Q: What does DFT (PBEsol) give for WGeSi in Fdd2 (remark: without LO-TO splitting)?
A: The highest-frequency Γ mode without LO–TO splitting is 342 cm⁻¹.

Task: estimate the PET-MAD-S 1.6 (machine-learned potential) result for Ti4CN2 in I4/mmm (remark: without LO-TO splitting).
Answer: highest-frequency Γ mode without LO–TO splitting 704 cm⁻¹

In experiments on InN (P63mc), the volume is 15.39 Å³/atom (diffraction).
Task: estimate the GFN1-xTB (tight binding) result for wurtzite indium nitride in P6_3mc.
Answer: V/N 17.4 Å³/atom

As measured, Li2Se (Fm-3m) has a volume of 18.05 Å³/atom (diffraction).
Q: What does SevenNet-0 (machine-learned potential) give for antifluorite Li2Se in Fm-3m?
A: The V/N is 18.6 Å³/atom.

In the lab, YSeF (Pnma) shows a volume of 21.28 Å³/atom (diffraction).
Q: What does DFT (PBEsol) give for yttrium fluoroselenide in R-3m?
A: The V/N is 21.1 Å³/atom.

Q: What does DFT (PBEsol) give for PbLu3C in Pm-3m (on the lattice of Sc3PbC)?
A: The average nearest-neighbor distance ⟨d_NN⟩ is 2.441 Å and the average nearest-neighbor distance at the 2-coordinate Lu site is 2.255 Å.

Measurements on Bi2Mg2Ca (P-3m1) find a volume of 29.57 Å³/atom (173 K, diffraction).
Task: estimate the PET-OMat-S+D3(BJ) (machine-learned potential) result for Bi2Mg2Ca in P-3m1.
Answer: V/N 29.3 Å³/atom

In the lab, Ag (fcc, Fm-3m) shows a resistivity of 1.62 μΩ cm (293 K).
Q: What does DFT (PBEsol) give for 2H-silver?
A: The room-temperature resistivity is 1.9 μΩ cm.

Q: What does EAM (force field) give for CsCl-type titanium aluminide?
A: The V/N is 17.9 Å³/atom.

Task: estimate the MACE-MPA-0 (machine-learned potential) result for TaWMoRh in F-43m.
Answer: polycrystalline longitudinal elastic wave velocity v_l 4.981 km s⁻¹, isotropic aggregate V_S 1.933 km s⁻¹ and θ_D^el 259.4 K

Q: What does HSEsol give for AlScYN3 in P3m1 (-3% biaxial strain in the (0001) plane, other dimensions held)?
A: The calculated energy band gap is 1.08 eV.

Q: What does r2SCAN meta-GGA give for RuHf in Pm-3m (on the lattice of TiRu)?
A: The near-Fermi-level density of states (DOS, window half-width ≈ 0.2 eV) is 0.201 states/eV per atom, the mean Fermi velocity ⟨v_F⟩ is 8.988 10⁵ m/s, the direction-averaged Drude plasma frequency is 5.801 eV and the direction-averaged ρλ is 14.24 10⁻¹⁶ Ω m².

Task: estimate the PBEsol+D3(BJ) result for stishovite (SiO2) in P42/mnm (+1% uniaxial strain along [110]).
Answer: energy relative to the unstrained structure 1.466 meV per atom and applied uniaxial stress (σ > 0 for tension) 5.843 GPa

In the lab, unstrained AgInO2 (R-3m) shows a volume of 14.63 Å³/atom (diffraction).
Q: What does SCAN give for delafossite silver indium oxide (-0.5% biaxial strain in the (0001) plane)?
A: The V/N is 14.6 Å³/atom.

Q: What does DFT (PBE) give for zinc germanium nitride in R-3m?
A: The elastic constant C33 is 377.1 GPa, the elastic constant C44 is 29.49 GPa, the ν_H is 0.319, the polycrystalline longitudinal elastic wave velocity v_l is 6.414 km s⁻¹, the isotropic aggregate V_S is 3.309 km s⁻¹ and the θ_D^el is 512.1 K.

Task: estimate the SCAN result for SrPb3Te4 in Pm-3m (remark: doubtful: it includes the strain energy of another functional's geometry).
Answer: enthalpy of mixing ΔH_mix from the Fm-3m end members SrTe and PbTe 11.42 meV per atom